Computed values

GaAl2N3 (P3m1) by LDA -> electron band mass 0.26 m_0
α-quartz SiO2 (P3221), +0.75% biaxial strain in the (11-20) plane by GGA-PBEsol (remark: doubtful) -> hole effective mass (harmonic mean over directions) 3.455 m_0
Ge2O6SiZr (Pmm2, No. 25) by SevenNet-0 (machine-learned potential) -> cell volume per atom 12.6 Å³ per atom
cubic CsPbBr3 (Pm-3m), -2.4% uniaxial strain along [110] by rSCAN -> electron band mass 0.24 m_0
Zn2SnSiO6 (R3), -2.4% biaxial strain in the (0001) plane by r²SCAN -> cell volume per atom 9.8 Å³ per atom
CGe6Sn (Pm, No. 6) by MACE-MPA-0 (machine-learned potential) -> cell volume per atom 21.4 Å³ per atom
Li2NaSb (Fm-3m, No. 225), fixed Li2NaBi cell by PBEsol0 -> theoretical band gap E_g 1.93 eV
ordered W0.5Mo0.5N (P3m1, No. 156) by PET-OMAD-S (machine-learned potential) -> lowest zone-center optical phonon frequency (negative if imaginary) 91.87 1/cm
ordered W0.5Mo0.5Te2 (P-6m2, No. 187) by r²SCAN+rVV10 -> formation energy -0.19 eV per atom
Br3Cl3CrFe (R3, No. 146) by r²SCAN+rVV10 -> theoretical band gap E_g 1.11 eV
BaBiNaO6Zr (F-43m, No. 216), +1% equibiaxial strain in (001) by GGA-PBEsol -> cell volume per atom 14.6 Å³ per atom
wurtzite-derived N2SiZn, uniaxial strain ε = +0.5% along [100] by GGA-PBE -> electron band mass 0.33 m_0
ordered MnSe0.5Te0.5 (C222, No. 21) by HSE -> theoretical band gap E_g 2.36 eV; vs measured: MnSe0.5Te0.5 (alloy, P63mc): band gap = 2.7 eV (film, UV-visible optical transmission)
AlInN4Sc2 (Imma, No. 74), Imma ordering, 62% unlike pairs by PET-MAD-S 1.6 (machine-learned potential) -> B_0 207 GPa
Zn3S2Se (P3m1) by MACE-MPA-0 (machine-learned potential) -> cell volume per atom 21.3 Å³ per atom
As2CaNi2 (I4/mmm, No. 139) by r²SCAN -> electronic DOS in a window of about ±0.2 eV centered on the Fermi energy 0.489 states/eV per atom
Cd2MgSe4Zn (R3m, No. 160) by GGA-PBEsol -> elastic stiffness constant C13 36.71 GPa, elastic stiffness constant C33 89.65 GPa, elastic stiffness constant C44 14.53 GPa, ν_H 0.354, isotropic aggregate V_P 3.899 km s⁻¹, shear sound speed (polycrystalline) 1.856 km s⁻¹
CdO6Sn2Zn (R3, No. 146), uniaxial strain ε = +3.6% along [0001] by GGA-PBE -> total energy per atom referenced to zero strain 5.655 meV atom⁻¹, stress along the uniaxial loading direction (positive for tension) 4.173 GPa
Mo2S3Se (P3m1), +2.4% shear strain between [11-20] and [0001] by PET-OMAD-S+D3(BJ) (machine-learned potential) -> lowest zone-center optical phonon frequency (negative if imaginary) 35.43 1/cm
CoFeMg3O6 (R-3c, No. 167) by PBE+U -> a-axis lattice constant 8.767 angstrom, unit cell dimension c 9.971 angstrom
SnTe2Zn (P4mm, No. 99) by rev-vdW-DF2 -> cell volume per atom 30.7 Å³ per atom
Si3GeSn2 (Imm2), +1% biaxial strain in the (001) plane by GFN1-xTB (tight binding) -> cell volume per atom 25.7 Å³ per atom
Al3Ir (P63/mmc, No. 194) by GGA-PBE (remark: without LO-TO splitting) -> highest-frequency Γ mode without LO–TO splitting 398 1/cm
Mo2Se7TeW2 (P3m1, No. 156), -4.5% equibiaxial strain in (0001) by PET-MAD-S 1.6+D3(BJ) (machine-learned potential) -> cell volume per atom 19.8 Å³ per atom
Ba4CaO15V5 (P4/m, No. 83) by PBE+U -> formation energy -2.87 eV per atom
MoPt2-type Pt2V, +2.4% equibiaxial strain in (100) by r²SCAN -> electronic DOS in a window of about ±0.2 eV centered on the Fermi energy 0.649 states/eV per atom, average Fermi velocity 5.063 10⁵ m/s, total energy per atom referenced to zero strain 26.27 meV atom⁻¹, half-trace of the in-plane stress tensor (compression negative) 11.89 GPa
CoRh (P-6m2, No. 187), +3% equibiaxial strain in (0001) by PET-OMat-S (machine-learned potential) (remark: without LO-TO splitting) -> highest-frequency Γ mode without LO–TO splitting 255 1/cm
B2NP (P3m1, No. 156), uniaxial strain ε = +1% along [1-100] by r²SCAN -> cell volume per atom 8.8 Å³ per atom
ordered LiBr0.75Cl0.25 (Pm-3m, No. 221), shear strain of +1.12% between the [001] and [110] directions by PET-OMat-S+D3(BJ) (machine-learned potential) -> total energy per atom referenced to zero strain 0.157 meV atom⁻¹, τ 0.249 GPa
Al2As3NSc2 (I4/mmm, No. 139) by MACE-MPA-0 (machine-learned potential) -> lowest zone-center optical phonon frequency (negative if imaginary) -77.84 1/cm
ordered Zr0.5Ti0.5S2 (P-3m1, No. 164), +3% (0001) biaxial strain, out-of-plane dimension fixed by PBE+D3(BJ) -> mean nearest-neighbour distance 2.511 angstrom, shortest Zr–neighbor distance in the first coordination shell 2.552 angstrom, longest Zr bond length in the first coordination shell 2.552 angstrom
Ba2O9SrZr3 (P4/mmm, No. 123) by rigid-ion Morse (force field) -> B_0 181 GPa